Q: What does HSE06 give for Sr2Au3Ge (#166) (remark: without LO-TO splitting)?
A: The top optical phonon is 144 cm⁻¹.

Q: What does GFN1-xTB (tight binding) give for Ga2AlP2As (#8)?
A: The volume is 22.4 Å³ per atom.

Task: estimate the r²SCAN result for BaSr2Bi2 (#164) (same cell size and shape as BaSr2Sb2) (remark: without LO-TO splitting).
Answer: top optical phonon 129 cm⁻¹

Measurements on AgGaS2 (I-42d) find a volume of 21.15 Å³/atom (diffraction).
Q: What does HSE06 give for chalcopyrite AgGaS2 (I-42d)?
A: The volume is 21.8 Å³ per atom.

Q: What does HSE06 give for AlIn3Si2S2 (C2)?
A: The energy of formation is -0.28 eV per atom.

Task: estimate the r²SCAN result for ordered Ga0.5Al0.5As0.75P0.25 (#160) (remark: without LO-TO splitting).
Answer: top optical phonon 438 cm⁻¹

Q: What does PBEsol give for Zn5Ag (P4/mmm)?
A: The density of states within about 0.2 eV of the Fermi level is 0.280 states/eV per atom, the Drude plasma energy (mean over directions) is 9.308 eV, the Drude plasma energy (in the basal plane) is 9.457 eV, the Drude plasma energy (along c) is 9.002 eV, the resistivity times mean free path, ρλ (mean over directions) is 7.856 10⁻¹⁶ Ω m² and the resistivity times mean free path, ρλ (in the basal plane) is 7.637 10⁻¹⁶ Ω m².

Task: estimate the PET-MAD-S 1.6 (machine-learned potential) result for AuPd2In3 (#123) (remark: without LO-TO splitting).
Answer: top optical phonon 150 cm⁻¹

Task: estimate the PBEsol result for CuGa3Sb2Se2 (#115).
Answer: shear modulus (Hill average) 27.74 GPa, Young's modulus (Hill average) 71.90 GPa, elastic constant C11 103.2 GPa, elastic constant C12 28.81 GPa, elastic constant C13 46.63 GPa and elastic constant C33 78.75 GPa

Experiment gives SrSe (Fm-3m) a volume of 30.23 Å³/atom (diffraction).
Q: What does PET-OMAD-S (machine-learned potential) give for rock-salt SrSe (#225)?
A: The volume is 29.7 Å³ per atom.

Task: estimate the PBEsol result for Zr4Al5B3 (P-6m2).
Answer: transverse speed of sound in a polycrystal 4.223 km/s and elastic Debye temperature 566.3 K

Q: What does PET-OMAD-S+D3(BJ) (machine-learned potential) give for NaBaAlH6 (#216)?
A: The shear modulus (Hill average) is 22.37 GPa, the Young's modulus (Hill average) is 55.88 GPa, the elastic constant C11 is 63.85 GPa, the elastic constant C12 is 23.72 GPa, the elastic constant C44 is 24.05 GPa and the Poisson's ratio (Hill average) is 0.249.